At the r2SCAN+D3(BJ)-ATM level, a neutral C vacancy (site 3 of 3) in ZrTi7C4 (space group Pm) (36-atom cell, from the pure elements) shows an energy of formation of 3.28 eV.
At the DFT-PBEsol level, ScPt2Zn (space group P4/mmm) (remark: without LO-TO splitting) shows a highest phonon wavenumber at q = 0 (without LO–TO splitting) of 295 cm^-1.
At the DFT (r2SCAN) level, TaAlCo4 (space group F-43m) shows a ΔEf of -0.10 eV atom⁻¹.
According to DFT (r2SCAN), Hf2ZrSe4 (space group P1) has an average DOS within approximately ±0.4 eV of the Fermi level of 0.442 states/eV per atom and a mixing energy relative to Zr3Se4 and Hf3Se4 in the C2/m structure of -6.768 meV atom⁻¹.
At the PET-MAD-S 1.6 (machine-learned potential) level, Mg substituting for W in W2C (space group P-31m) (1 in 18) shows a substitution energy of 0.29 eV.
According to DFT (r2SCAN), a neutral Pt vacancy defect (Vac_Pt) in TiPtNiZn (space group I-4m2) (32-site supercell) (remark: doubtful: the average over energy may be far from the value at the Fermi level itself, and can even change the other way) has an average DOS within approximately ±0.4 eV of the Fermi level of 0.503 states/eV per atom.
At the DFT (r2SCAN) level, Zr6CuBi2 (space group P31m) shows an average DOS within approximately ±0.4 eV of the Fermi level of 0.748 states/eV per atom.
At the HSEsol level, a neutral Rh vacancy in Rh2NiGa3 (space group P4/mmm) (24-atom cell) shows an average DOS within approximately ±0.4 eV of the Fermi level of 0.307 states/eV per atom.
At the DFT-PBEsol level, SrPdCuAsSb (space group Cmme) shows a unit cell dimension a of 6.365 Å, a unit-cell parameter b of 6.374 Å and a c lattice constant of 10.10 Å.
At the DFT-PBEsol level, a (100) slab of Fr2VOF5 (space group I4mm) (6.3 Å thick film) shows an electron affinity χ of 4.40 eV.
At the BEEF-vdW level, MgZrPt2 (space group Cmcm) shows an average DOS within approximately ±0.4 eV of the Fermi level of 0.564 states/eV per atom.
At the SCAN+rVV10 level, a (001) slab of radium telluride (space group Fm-3m) (10.7 Å thick film) shows an electron affinity χ of 2.22 eV.
At the DFT-PBEsol level, the (010) surface of PtSbSe (space group Pmn21) (20.7 Å film) shows a surface formation energy of 1.32 J/m^2.
According to rVV10, a neutral Cu interstitial in CrF5 (space group C2/c) (36-atom cell) has a net magnetic moment of the simulation cell (spin only) of 9 Bohr magnetons and a maximum spin magnetic moment on a single atom of 1.277 Bohr magnetons.
At the OFR2 level, Sr4Ag6AlGaSn8 (space group I-42m) (remark: doubtful: it includes the strain energy of another functional's geometry) shows a mixing energy relative to Sr2Ag3AlSn4 and Sr2Ag3GaSn4 in the P-4m2 structure of 0.197 meV atom⁻¹.
According to r2SCAN+rVV10, the (0001) surface of CdO (space group P63/mmc) (7.1 Å film) has an electron affinity χ of 4.72 eV.
According to DFT (r2SCAN), a neutral Sr vacancy defect (Vac_Sr) in Sr2HfSnO6 (space group P21/c) (40-site supercell) has an average displacement of first-nearest-neighbor atoms away from the defect site of 0.169 Å and a largest atomic shift in the host crystal of 0.263 Å.
At the DFT (r2SCAN) level, Ti6TeSe (space group Pm-3) shows a crystallographic density Dx of 6.182 g/cm^3, a nearest-neighbor distance averaged over all atoms of 2.609 Å, a unit cell dimension a of 5.100 Å, an average distance between Te and its 12 nearest neighbours of 2.856 Å and an average distance between Se and its 12 nearest neighbours of 2.846 Å.
At the DFT-PBEsol level, Bi-site Sn (Sn_Bi) in Gd6FeBi2 (space group P-62m) (substitution level 1/6) (remark: doubtful) shows a unit cell dimension a of 8.280 Å, a c lattice constant of 4.137 Å, an average distance from the dopant site to its 9 nearest neighbors of 3.230 Å and a volumetric strain based on volume per atom of -0.283 %.
According to TM, Sc3Zn4Al2 (space group C2/m) (remark: doubtful: it includes the strain energy of another functional's geometry) has a ΔEf of -0.40 eV atom⁻¹.
According to DFT (r2SCAN), a (10-10) slab of Sc3Rh2PdGa3 (space group P-62m) (12.4 Å thick film) has a nearest-neighbor distance averaged over all atoms of 2.621 Å, a vertical distance between the film's topmost and bottommost nuclei of 10.77 Å and a closest atom–atom distance of 2.573 Å.
At the DFT (r2SCAN) level, a neutral Li interstitial in LaOH (space group R-3m) (24-atom cell) shows a net magnetic moment of the simulation cell (spin only) of 1 Bohr magnetons and a maximum spin magnetic moment on a single atom of 0.035 Bohr magnetons.
According to hybrid DFT (HSE06), Te-site Ta (Ta_Te) in tellurium trioxide (space group P6322) (substitution level 1/12) (remark: doubtful: the run may have ended in a false, metastable or unconverged electronic or spin state) has a calculated largest spacing between adjacent energy levels near the Fermi level of 1.730 eV and a calculated HOMO-LUMO gap of 0.000 eV. Experiment gives undoped TeO3 (VF3-type rhombohedral (phase I, beta-TeO3), R-3c) a band gap of 3.25 eV (powder).
At the hybrid DFT (HSE06) level, a sheet of GaSe shows a unit cell dimension a of 3.771 Å, a unit-cell parameter b of 22.29 Å and a vertical distance between the top and bottom atoms of 5.239 Å.
According to GW (G0W0 from r2SCAN), S substituting for Br in NbBr2I2 (space group Immm) (1 in 12) has a calculated largest spacing between adjacent energy levels near the Fermi level of 1.441 eV and a calculated HOMO-LUMO gap of 1.441 eV.
At the DFT-PBEsol level, Ga5N2P2Sb (space group R3m) shows a polycrystalline shear modulus in the Voigt-Reuss-Hill approximation of 35.41 GPa, a VRH-averaged elastic modulus E of 93.18 GPa, an elastic constant C11 of 135.9 GPa, an elastic constant C12 of 55.29 GPa, an elastic constant C13 of 51.93 GPa and an elastic constant C33 of 171.0 GPa.
According to DFT (r2SCAN), Ta2V3Co (space group R-3m) has a unit cell dimension a of 4.925 Å and a c lattice constant of 12.23 Å.
At the HISS level, Mg4STe3 (space group Pmm2) shows a calculated largest spacing between adjacent energy levels near the Fermi level of 2.962 eV and a calculated HOMO-LUMO gap of 2.962 eV.
At the DFT-PBEsol level, SrPt2Si (space group P6222) (remark: without LO-TO splitting) shows a highest phonon wavenumber at q = 0 (without LO–TO splitting) of 470 cm^-1.
At the HSEsol level, Ga-site Sn (Sn_Ga) in Ta5GaSi2 (space group Fmmm) (substitution level 1/4) shows an average DOS within approximately ±0.4 eV of the Fermi level of 0.235 states/eV per atom.
At the DFT-PBEsol level, a neutral Sb-on-Ga antisite (site 5 of 5) in InGa5AsSb5 (space group P3m1) (36-atom cell) (remark: doubtful) shows a net magnetic moment of the simulation cell (spin only) of 0.444 Bohr magnetons and a maximum spin magnetic moment on a single atom of 0.042 Bohr magnetons.
According to hybrid DFT (HSE06), InGa4AsSb4 (space group R3m) has an average DOS within approximately ±0.4 eV of the Fermi level of 0.034 states/eV per atom.